DFT results

Task: estimate the r2SCAN result for monoclinic CuNbO$_{3}$ (space group #12) (ε$_{biax}$ = +2.4% in the (001) plane).
Answer: lattice constant a 9.772 Å, lattice constant b 8.754 Å, lattice constant c 6.697 Å, density 4.740 g/cm³, mean distance to the nearest neighbour 1.839 Å and shortest distance from O to its first shell of neighbours 1.780 Å
Experiment gives CuNbO3 (C2/m) a = 9.499, b = 8.439, c = 6.768 Å (powder X-ray diffraction, on the paper's own axes).

Task: estimate the r²SCAN+D3(BJ) result for rhombohedral rhodium dioxide (RhO$_{2}$) (space group #166).
Answer: lattice constant a 3.047 Å, lattice constant c 12.81 Å, density 6.526 g/cm³, mean distance to the nearest neighbour 1.987 Å and mean distance from Rh to its 6 nearest neighbours 1.987 Å
Experimentally, RhO2 (tetragonal, P42/mnm) has a density of 7.2 g/cm³ (298 K).

Task: estimate the r²SCAN+D3(BJ) result for 2H-WSe2 (space group P63/mmc) (+1% uniaxial strain along [11-20]).
Answer: lattice constant a 3.303 Å, lattice constant c 13.05 Å, density 9.154 g/cm³, mean distance to the nearest neighbour 2.528 Å, shortest distance from W to its first shell of neighbours 2.528 Å and longest distance from W to its first shell of neighbours 2.536 Å
As measured, unstrained WSe2 (hexagonal, P63/mmc) has a = 3.28, c = 12.98 Å and a density of 9 g/cm³.

Task: estimate the r2SCAN result for tetragonal ZrNi$_{6}$Al (space group #123) (at 4 gigapascals).
Answer: lattice constant a 3.639 Å, lattice constant c 7.026 Å, density 8.394 g/cm³, mean distance to the nearest neighbour 2.483 Å, shortest distance from Al to its first shell of neighbours 2.453 Å and longest distance from Al to its first shell of neighbours 2.573 Å